Computed values

LiLuF4 (space group I4_1/a, no. 88) / B3LYP / bulk modulus B0 86 GPa; vs measured: bulk modulus 85 GPa (tetragonal I4_1/a, Birch-Murnaghan fit to experimental P-V data)
B1 ZrC / r2SCANh / bulk modulus B0 235 GPa; vs measured: bulk modulus 223 GPa (rock salt, single crystal, from measured single-crystal elastic constants)
cubic Co3O4 / r2SCAN meta-GGA / bulk modulus B0 228 GPa; vs measured: bulk modulus 190.5 GPa (polycrystal, 295 K, resonant ultrasound spectroscopy)
Al (space group Fm-3m) / HSE06 hybrid DFT / bulk modulus B0 84 GPa; vs measured: bulk modulus 72 GPa (298 K)
α-CsCl (space group Pm-3m) / PBE+D3 / bulk modulus B0 17 GPa; vs measured: bulk modulus 18.2 GPa (295 K, average of room-temperature measurements in Landolt-Börnstein)
AlSb (space group F-43m, no. 216) / HSE06 hybrid DFT / bulk modulus B0 56 GPa; vs measured: bulk modulus 58.2 GPa
sanmartinite (ZnWO4) / DFT (PBEsol) / bulk modulus B0 157 GPa; vs measured: bulk modulus 145 GPa (wolframite, powder, high-pressure x-ray diffraction)
rock salt BaO / DFT-LDA / bulk modulus B0 86 GPa; vs measured: bulk modulus 68.5 GPa
BaSO4 (space group Pnma) / PBE+D3 / bulk modulus B0 55 GPa; vs measured: bulk modulus 55 GPa (barite, 298 K, adiabatic, Voigt-Reuss-Hill average)
AlB2-type ZrB2 / BEEF-vdW / bulk modulus B0 240 GPa; vs measured: bulk modulus 215 GPa (AlB2 type)
Tl3AsSe3 (space group R3m, no. 160) / BLYP (remark: it relaxed far from the starting structure) / bulk modulus B0 2 GPa
perovskite SmScO3 / DFT (PBEsol) / bulk modulus B0 176 GPa
K2SO4 (space group Pnma) / r2SCAN+D3 / bulk modulus B0 38 GPa
BeAl2O4 (space group Pnma, no. 62) / r2SCAN+D3 / bulk modulus B0 240 GPa; vs measured: bulk modulus 242 GPa
zhangpeishanite (BaClF) / r2SCAN meta-GGA / bulk modulus B0 47 GPa; vs measured: bulk modulus 45 GPa (powder, high-pressure X-ray diffraction)
kagome CsTi3Bi5 / r2SCAN, Reuss's bound, as under hydrostatic pressure / bulk modulus B0 19 GPa
WB4 (space group P6_3/mmc, no. 194) / PET-MAD, Reuss's bound at 300 K, on a structure that the potential relaxed and DFT didn't / bulk modulus B0 285 GPa; vs measured: WB4 (hexagonal hP10, P63/mmc): bulk modulus 262.5 GPa (single crystal, 295 K, single-crystal X-ray diffraction under pressure to 54 GPa)
D024 TiNi3 / rVV10 / bulk modulus B0 193 GPa
LiN3 (space group C2/m) / r2SCAN, Reuss's bound at 300 K / bulk modulus B0 27 GPa; vs measured: bulk modulus 19.1 GPa (equation of state)
sinoite (Si2ON2) / revPBE+D3 / bulk modulus B0 96 GPa
ZrSiO4 (space group I41/amd) / vdW-DF3-opt2 / bulk modulus B0 218 GPa; vs measured: bulk modulus 227 GPa (zircon, tetragonal, single crystal, high-pressure single-crystal XRD)
orthorhombic BeSiN2 (space group Pna21) / revTPSS / bulk modulus B0 226 GPa
CsCl-type CsBr (space group Pm-3m) / revTPSS / bulk modulus B0 13 GPa; vs measured: bulk modulus 15.9 GPa (single crystal, 260 K, from single-crystal elastic constants)
cubic BaTiO3 (space group Pm-3m, no. 221) / r2SCAN+D4 / bulk modulus B0 183 GPa; vs measured: bulk modulus 200 GPa (cubic perovskite)
Bi12TiO20 (space group I23, no. 197) / r2SCAN+D3 / bulk modulus B0 66 GPa
cubic ZnS / rVV10 / bulk modulus B0 70 GPa; vs measured: bulk modulus 77.1 GPa
HgIn2Te4 (space group I-42m) / r2SCAN meta-GGA / bulk modulus B0 27 GPa; vs measured: bulk modulus 29.9 GPa (defect stannite, single crystal, 77 K, ultrasonic)
B1 KF / PBE0 / bulk modulus B0 32 GPa; vs measured: bulk modulus 30.7 GPa (298 K, compressibility)
fcc Ir / PBEsol, Reuss's bound at 300 K, on the crystal relaxed again in that / bulk modulus B0 376 GPa; vs measured: bulk modulus 364 GPa
strontianite (SrCO3) (space group Pnma, no. 62) / BEEF-vdW, Reuss's bound, as under hydrostatic pressure / bulk modulus B0 51 GPa; vs measured: bulk modulus 59 GPa (strontianite (aragonite type), single crystal, 298 K, adiabatic, from single-crystal stiffnesses, Brillouin spectroscopy)
α-CsPbCl3 / RPBE / bulk modulus B0 18 GPa; vs measured: bulk modulus 20.5 GPa (cubic perovskite, 323 K, adiabatic, from single-crystal constants, pulse ultrasonic elastic constants)
rutile ZnF2 (space group P4_2/mnm, no. 136) / RPBE, Reuss's bound, as under hydrostatic pressure / bulk modulus B0 74 GPa; vs measured: bulk modulus 105 GPa